When SrSnO3 (Pnma) is measured, the volume is 13.13 Å³/atom (diffraction). At the r2SCAN level, cubic strontium stannate shows a volume of 13.4 Å³ per atom. At the r2SCAN level, the (20-21) strontium zinc oxysulfide surface in #186 (remark: may be polar) shows a surface energy of 0.74 J/m². At the vdW-DF3-opt2 level, BaCu in #194 shows a formation energy of -0.10 eV per atom. At the r²SCAN+D4 level, Nb2Te in C2/m shows a formation energy of -0.27 eV per atom. According to r2SCAN, Mg2GeSiP4 in I-4 has a volume of 21.4 Å³ per atom. At the PBEsol level, the (01-13) AlSiCN surface in #156 (remark: may be polar) shows a surface energy of 2.93 J/m². At the r2SCAN level, Zr15SnO32 in #1 shows a volume of 11.8 Å³ per atom. According to r2SCAN, Ca2Ni3Si2 in #51 has a volume of 17.2 Å³ per atom. At the r2SCAN level, the (101) surface of Ca7NbSi2N9 in P21/m shows an ionization potential of 3.42 eV. At the r²SCAN+rVV10 level, Zn2BeO3 in Cmc21 shows a density-of-states mass of the electrons of 0.33 mₑ, a density-of-states mass of the holes of 2.15 mₑ, an electrons' least distance to the next band, among the states near their edge of 4.04 eV, an electron mass in the lightest direction of 0.32 mₑ, an electron mass in the heaviest direction of 0.35 mₑ and a distance from the electrons' edge to the other spin's of 0.00 eV. According to r2SCAN, In10Si2O19 in #6 has a density of 5.59 g/cm³, an energy above competing phases of 206 meV/atom and a cohesive energy of 4.69 eV/atom. According to vdW-DF3-opt2, Tb2NCl2 in #164 has a density of 6.56 g/cm³, an energy above competing phases of -56 meV/atom and a states at Fermi level of 0.24 per eV per atom. According to r2SCAN, Li2In in Cmcm has a volume of 18.6 Å³ per atom. At the DD-r²SCANH with spin-orbit coupling level, SnSi2O6 in #15 shows a computed band gap of 7.42 eV. At the r2SCAN level, CoMoC2O4N2H8 in #14 shows a density of 2.66 g/cm³, an energy above competing phases of 73 meV/atom and a cohesive energy of 4.39 eV/atom. At the r2SCAN level, TiFe2Al5 in I4/mmm shows a largest atomic moment of 2.47 μB, a magnetisation of 0.46 T, a size of the spin polarisation at Fermi level of 53 % and a lead of parallel spins over the best other order of 8 meV per magnetic atom.